compound; symmetry; case; theory; remark; calculated band gap [eV]; measured
LaRhZnGe2; #119; -; HSE06; -; 0.00; -
LuSc3N4; P-6m2; -; PBEsol; -; 0.26; -
ZrFe5; #216; under 5 GPa; r2SCAN; -; 0.00; -
BaSrPdO2Se; #139; -; r2SCAN; -; 0.00; -
In2O3; C2/m; +1.5% uniaxial strain along [100]; HSE06; -; 2.06; unstrained In2O3 (Ia-3): band gap 2.6 eV
In2Ga2S2TeSe; #6; -; r2SCAN; doubtful: it relaxed to a cell whose proportions differ from the given one's by over 8%; 1.77; -
LaRhGa; #38; -; HSE06; -; 0.00; -
TiNb2Mn3; #123; uniaxially strained by -1% along [100]; r2SCAN+rVV10; -; 0.00; -
SrHfO3; #167; -; r2SCAN; -; 4.72; SrHfO3 (cubic perovskite, Pm-3m): band gap 6.1 eV
BiVO4; #12; using the InVO4 cell parameters; r2SCAN; -; 2.26; -
Na5LiO6; #155; -; r2SCAN; -; 2.21; -
LaAgAl6; #123; -; HSE06; -; 0.00; -
MnMoCo2; P4/mmm; -; SOGGA; -; 0.00; -
Y2ZrN3; I4/mmm; -; PBEsol; -; 0.00; -
CaF2-type NiSi2; -; -; LDA; -; 0.00; -
Sc2InAl; P4/mmm; -; HSE06; -; 0.00; -
ordered Cd0.25Zn0.75O; #115; uniaxially strained by +1% along [001]; r2SCANh; -; 1.48; Cd0.25Zn0.75O (alloy, P63mc): band gap 2.46 eV (film, near-band-edge luminescence)
ordered Ba0.5Ca0.5As; #187; -; HSE06; -; 0.54; -
Ta2NbN3; Cm; -; HSE06; -; 0.00; -
LaYMn2Ru2P4; C222; -; PBEsol+DMFT; -; 0.00; -
Ti2Si; #140; -; r2SCAN+D3(BJ)+SOC; -; 0.00; -
AsP; P-3m1; -; rVV10; -; 0.00; P0.5As0.5 (alloy, Cmce): band gap 0.26 eV (absorption edge from polarised infrared reflection)
alpha-Ta2C; #164; biaxially strained by -0.8% in the (11-20) plane; PBEsol; -; 0.00; unstrained Ta2C (P-3m1): band gap 0 eV (a metal, no gap)
ordered In0.5Ga0.5S; #11; +2.4% biaxial strain in (010), no Poisson relaxation; r2SCANh; -; 1.74; -
BiTlF6; R-3; +2.4% biaxial strain in the (10-10) plane; HSE06; -; 3.50; -
Sr2CaSe3; #164; using the Sr2CaS3 cell parameters; DD-RSH-CAM; -; 3.16; -
BaSrY4O8; F-43m; -; LAK; -; 4.01; -
Sc4PAsBi2; #10; strained +5.4% in shear between [010] and [001]; WC; -; 0.00; -
ordered TiCd0.75Hg0.25; #139; -; HSE06; -; 0.00; -
BaCaBi2O4I2; #38; biaxially strained by +2% in the (001) plane; LDA; -; 2.61; -
TiInSeS; #160; -; vdW-DF; -; 0.00; -
Ti4N3; #65; uniaxially strained by -2.25% along [010]; HSE06; -; 0.00; -